Computed values

| formula | space group | case | lab value | method | volume per atom [A^3/atom] |
|---|---|---|---|---|---|
| ScAlN2 | R-3m | - | - | revPBE | 10 |
| CoPtSi$_2$ | No. 26 | +2.4% uniaxial strain along [100] | - | DFT-PBE | 14 |
| Co2PdNi2 | R-3m | at 5 GPa | - | MACE-MPA-0 (machine-learned potential) | 12 |
| Ge$_5$C$_7$ | No. 8 | at 2 GPa | - | PET-OMat-S (machine-learned potential) | 13 |
| ZrSnO$_3$ | No. 160 | -0.5% biaxial strain in the (0001) plane | - | DFT-r2SCAN | 15 |
| Ca3PbF8 | Cmmm | +1.5% biaxial strain in the (001) plane | - | PET-MAD-S 1.6 (machine-learned potential) | 15 |
| ordered GaP$_{0.25}$As$_{0.25}$Sb$_{0.5}$ | No. 6 | - | - | DFT-PBEsol | 25 |
| Si$_3$CGe$_2$ | No. 8 | - | - | vdW-DF-cx | 18 |
| Nb$_4$C$_3$Hf | No. 194 | -1.5% biaxial strain in the (0001) plane | - | PET-OMAD-S (machine-learned potential) | 13 |
| HfSiC$_2$ | No. 156 | - | - | DFT-PBE | 13 |
| ReMo$_3$S$_8$ | No. 25 | -2% biaxial strain in the (010) plane | - | r²SCAN+D3(BJ) | 17 |
| perovskite KMgF3 | Pm-3m | - | volume = 12.67 Å³/atom (diffraction) | DFT-PBEsol | 13 |
| SiS$_2$ | No. 14 | +1.5% biaxial strain in the (100) plane | unstrained SiS2 (I-42d): volume = 21.34 Å³/atom (diffraction) | PBE+D3(BJ) | 23 |
| CuSe | No. 194 | started as NiAs type | - | DFT-PBE | 17 |
| SnMgO$_2$ | No. 99 | - | - | rev-vdW-DF2 | 16 |
| ordered PtGe$_{0.5}$Si$_{0.5}$ | No. 26 | -0.75% uniaxial strain along [010] | - | DFT (LDA) | 15 |